[r2SCAN+rVV10] PtTeBr2 in P21/m: lattice constant a = 7.657 Å, lattice constant b = 3.787 Å, lattice constant c = 8.493 Å, density = 6.998 g/cm³, mean distance to the nearest neighbour = 2.591 Å, β of the conventional cell = 111.6 °
[PBEsol] Ca2Pt5AuAl4 in Cmmm: lattice constant a = 5.557 Å, lattice constant b = 9.682 Å, lattice constant c = 7.882 Å, density = 10.65 g/cm³, mean distance to the nearest neighbour = 2.639 Å, shortest distance from Au to its first shell of neighbours = 2.593 Å
[HSE06] Fr2NbSeBr5 in I4mm: lattice constant a = 7.826 Å, lattice constant c = 11.35 Å, density = 4.863 g/cm³, mean distance to the nearest neighbour = 2.837 Å
[r2SCAN] PtSi2 in Pnnm: lattice constant a = 5.621 Å, lattice constant b = 6.049 Å, lattice constant c = 2.822 Å, density = 8.698 g/cm³, mean distance to the nearest neighbour = 2.391 Å
[r2SCAN+D3(BJ)] Pt2S3Te in P3m1, (0001) plane strained biaxially by +1.5%: lattice constant a = 3.724 Å, lattice constant c = 9.949 Å, density = 8.531 g/cm³, mean distance to the nearest neighbour = 2.471 Å, shortest distance from Te to its first shell of neighbours = 2.602 Å, longest distance from Te to its first shell of neighbours = 2.602 Å
[r2SCAN] Cu6TaVTe8 in P-4m2: lattice constant a = 8.391 Å, lattice constant c = 5.932 Å, density = 6.497 g/cm³, mean distance to the nearest neighbour = 2.578 Å
[r2SCAN] KBiSSe in R3m: lattice constant a = 4.204 Å, lattice constant c = 22.65 Å, density = 5.161 g/cm³, mean distance to the nearest neighbour = 2.974 Å, mean distance from S to its 6 nearest neighbours = 3.034 Å
[r2SCAN] CaAl2C2 in P-3m1, at p = 4 GPa: lattice constant a = 3.431 Å, lattice constant c = 6.186 Å, density = 3.109 g/cm³, mean distance to the nearest neighbour = 2.163 Å, shortest distance from C to its first shell of neighbours = 2.037 Å, longest distance from C to its first shell of neighbours = 2.144 Å
[r2SCAN+D3(BJ)] tungstenite (WS2) in P63/mmc, -1% uniaxial strain parallel to [1-100]: lattice constant a = 3.147 Å, lattice constant c = 12.41 Å, density = 7.688 g/cm³, mean distance to the nearest neighbour = 2.397 Å, shortest distance from S to its first shell of neighbours = 2.397 Å, longest distance from S to its first shell of neighbours = 2.405 Å [experiment: unstrained WS2 (2H, P63/mmc): a = 3.154 Å; unstrained WS2 (hexagonal, P63/mmc): density = 7.55 g/cm³ (x-ray)]
[HSE06] BaSrAsI in R3m: lattice constant a = 4.725 Å, lattice constant c = 24.33 Å, density = 4.519 g/cm³, mean distance to the nearest neighbour = 3.265 Å, shortest distance from I to its first shell of neighbours = 3.585 Å, longest distance from I to its first shell of neighbours = 3.729 Å
[r2SCAN] Pd3Ag in R-3m: lattice constant a = 5.583 Å, lattice constant c = 6.859 Å, density = 11.49 g/cm³, mean distance to the nearest neighbour = 2.791 Å, mean distance from Ag to its 12 nearest neighbours = 2.794 Å
[HSE06+D3] Kr in P63/mmc, at p = 1 GPa: lattice constant a = 3.920 Å, lattice constant c = 6.402 Å, density = 3.267 g/cm³, mean distance to the nearest neighbour = 3.920 Å, shortest distance from Kr to its first shell of neighbours = 3.920 Å, longest distance from Kr to its first shell of neighbours = 3.920 Å [experiment: Kr (P63/mmc): a = 4 Å (film, 26 K); Kr (solid, Fm-3m) at ambient pressure: density = 3000 kg/m³ (solid at low temperature)]
[r2SCAN] Be2SSe in P-4m2, +0.8% uniaxial strain parallel to [110]: lattice constant a = 3.561 Å, lattice constant c = 5.007 Å, density = 3.376 g/cm³, mean distance to the nearest neighbour = 2.158 Å, shortest distance from Be to its first shell of neighbours = 2.138 Å, longest distance from Be to its first shell of neighbours = 2.216 Å
[r2SCAN] Sc3Zr2TiCo6 in Cmmm, (001) plane strained biaxially by -2.4% (remark: doubtful): lattice constant a = 4.329 Å, lattice constant b = 12.99 Å, lattice constant c = 6.409 Å, density = 6.622 g/cm³, mean distance to the nearest neighbour = 2.642 Å, shortest distance from Ti to its first shell of neighbours = 2.615 Å
[r2SCAN] L21 VRu2Si, at p = 7.5 GPa (remark: not the ground state): lattice constant a = 5.849 Å, density = 9.334 g/cm³, mean distance to the nearest neighbour = 2.533 Å
[r2SCAN] CdGaSbTe in R3m, +0.75% biaxial strain in the (0001) plane: lattice constant a = 4.479 Å, lattice constant c = 22.24 Å, density = 5.564 g/cm³, mean distance to the nearest neighbour = 2.714 Å, shortest distance from Te to its first shell of neighbours = 2.677 Å, longest distance from Te to its first shell of neighbours = 2.827 Å